InGaN2 (P-4m2), +3.6% shear strain between [110] and [001] by HSE06@PBE -> calculated energy band gap 1.31 eV; vs measured: In0.5Ga0.5N (alloy, wurtzite, P63mc): band gap 1.75 eV (film, 295 K, optical absorption)
Y2TaNbO8 (C222), +2.4% uniaxial strain along [001], other dimensions held by PBE -> calculated energy band gap 2.05 eV
HfTa3C4 (C2/m), +2% biaxial strain in the (100) plane by PBEsol -> calculated energy band gap 0.00 eV
Ge7C (Cm) by AM05 -> calculated energy band gap 0.00 eV
La2ScAlO6 (P4/mmm), at 4.5 GPa by PBE -> calculated energy band gap 2.96 eV
NbO₆RuSr₂ (C2/m, No. 12), -1.6% isotropic strain within the (001) plane by PBEsol -> calculated energy band gap 0.00 eV
NbSeTe (P6̄m2, No. 187), [112̄0], [0001] shear strain component = +2.25% by r²SCAN+rVV10 -> calculated energy band gap 0.00 eV
SSe₅Sn₃ (P3m1, No. 156), -2% isotropic strain within the (0001) plane by HSE06@PBE -> calculated energy band gap 1.02 eV; vs measured: unstrained SSe5Sn3 (alloy, P-3m1): optical gap 1.41 eV (300 K, piezoreflectance)
YCl (P63mc) by r²SCAN+rVV10 -> calculated energy band gap 0.00 eV
Al₂BaO₆Ti (R32, No. 155) by HSE06 -> calculated energy band gap 2.80 eV
Cu3TaAs2I2 (Cmm2), -0.75% biaxial strain in the (010) plane by PBEsol -> calculated energy band gap 0.41 eV
GaO₆SiTa (P4₂nm, No. 102), 7.5 GPa by HSE06@PBE -> calculated energy band gap 4.41 eV
Ca₂F₃N₃Ru₂ (Fmm2, No. 42) by PBE -> calculated energy band gap 0.00 eV
rutile germania (P4₂/mnm, No. 136) by PBE+U -> calculated energy band gap 1.22 eV; vs measured: band gap 4.6 eV (rutile)
Ag₄BrCl₄Cs₂I (Pm, No. 6), uniaxially strained by -2.4% along [001] by HSE06@PBE -> calculated energy band gap 3.34 eV
LiO₈Ta₃ (Pmmn, No. 59) by HSEsol -> calculated energy band gap 4.48 eV
ordered Hf₀.₅Zr₀.₅N (P4/nmm, No. 129), [100], [001] shear strain component = +2.4% by vdW-DF-C09 -> calculated energy band gap 0.00 eV
As₄Si₃ (P4̄3m, No. 215), with the lattice vectors of Ge₃As₄ by GW (G₀W₀@PBE) -> calculated energy band gap 0.88 eV
Ba₂O₆SnZr (Fm3̄m, No. 225) by HSEsol -> calculated energy band gap 5.29 eV; vs measured: BaZr0.5Sn0.5O3 (alloy, Pm-3m): band gap 4.2 eV (UV-vis diffuse reflectance at room temperature)
GeSiO4 (F-43m) by B3LYP -> calculated energy band gap 6.02 eV
HfZrSn4S12, sheet, +4% uniaxial strain along a shortest lattice vector by LAK -> calculated energy band gap 1.82 eV
ZrO2 (P42/nmc), +3.6% uniaxial strain along [110], other dimensions held by LDA -> calculated energy band gap 3.57 eV; vs measured: unstrained ZrO2 (tetragonal, P42/nmc): band gap 5.8 eV
Al₄B₃P₇ (Cm, No. 8) by HSE06 -> calculated energy band gap 1.56 eV
ordered AlSe₀.₇₅S₀.₂₅ (Cm, No. 8) by rev-vdW-DF2 -> calculated energy band gap 1.20 eV